Simulation summary

[GFN1-xTB (tight binding)] Sn5Si2C in P3m1: atomic volume = 25 Å³/atom
[GGA-PBEsol] ZnCu7 in Fm-3m: electrical resistivity at 300 K = 3 μΩ cm
[r²SCAN] CsAg2Bi in Pmmn: atomic volume = 35 Å³/atom
[GGA-PBEsol] In3AlAs4 in P-43m: lowest zone-centre optic mode frequency (negative when imaginary) = 47.66 cm^-1, κl,avg (300 K) = 15.24 W/m·K, mean κ_lat of the monoisotopic crystal at T = 300 K = 15.26 W/m·K
[r2SCAN+D3(BJ)] Ga3Al3TeSe2S3 in P31m, -1% biaxial strain in the (0001) plane: atomic volume = 24 Å³/atom
[PET-OMat-S (machine-learned potential)] V2B3 in Cmcm, +1% uniaxial deformation along [100]: atomic volume = 8 Å³/atom; vs measured: unstrained V2B3 (Cmcm): volume 8.41 Å³/atom (diffraction)
[r²SCAN] ScZrSi2P2 in P4mm, cell parameters taken from ScZrSi2As2 (remark: without LO-TO splitting): ω_max(Γ) = 307 cm^-1
[HSE] Cd2AgZn in P4mm: calculated VBM–CBM gap = 0.0 eV
[r²SCAN] CaFeOS in P2_1, under biaxial strain of +1.2% in the (100) plane: total magnetic moment per atom = 0.0 μB per atom
[PBEsol+DMFT] Ti4Zr4Bi3Sb in Amm2: largest long-lived d-shell local moment in the paramagnetic state = 0.503 μ_B, largest instantaneous d-electron local moment = 1.762 μ_B, quasiparticle mass enhancement factor m*/mb = 1.282
[PET-MAD-S 1.6 (machine-learned potential)] stannite Cu2ZnGeTe4, +0.75% uniaxial deformation along [100]: strain energy per atom = 0.185 meV per atom, uniaxial normal stress (compression negative) = 0.297 GPa
[r2SCAN+SOC] Zr3Zn in I4/mmm: N(E) within ~0.2 eV of EF = 0.673 states/eV per atom, mean magnitude of the group velocity on the Fermi surface = 3.240 10⁵ m/s
[GGA-PBEsol] AgScGeO4 in I-4: bulk modulus B0 = 63 GPa
[MACE-MPA-0 (machine-learned potential)] AuMg4 in I4/mmm: atomic volume = 21 Å³/atom
[GGA-PBEsol] Sc6YInO12 in R-3: bulk modulus B0 = 172 GPa
[LDA] Ta3In in Pm-3n: N(E) within ~0.2 eV of EF = 1.440 states/eV per atom
[HSE] MgYRh4 in F-43m (remark: doubtful: it includes the strain energy of another functional's geometry): heat of formation = -0.6 eV atom⁻¹
[HSE] Mo4Al3 in I4/mmm: N(E) within ~0.2 eV of EF = 0.467 states/eV per atom
[SevenNet-0 (machine-learned potential)] Lu6Al2O in Fm-3m: lowest zone-centre optic mode frequency (negative when imaginary) = -212.9 cm^-1
[GGA-PBEsol] Ga4NAs3 in Amm2: atomic volume = 20 Å³/atom
[GGA-PBEsol] CsZnTlF4 in I4mm: atomic volume = 18 Å³/atom
[HSE] GeSi2 in Imma, under biaxial strain of -3% in the (001) plane: calculated VBM–CBM gap = 0.7 eV
[GGA-PBEsol] CaNa2SiSTe3 in Cm, cell parameters taken from CaAg2SiSTe3: calculated smallest valence-to-conduction band gap at the same k-point = 1.770 eV
[HSE] ordered NaSn0.5Ge0.5Cl3 in R3, cell parameters taken from Na2SnGeBr6 (remark: doubtful: a control may not isolate what it is meant to, or may not be quite as described): calculated smallest valence-to-conduction band gap at the same k-point = 5.184 eV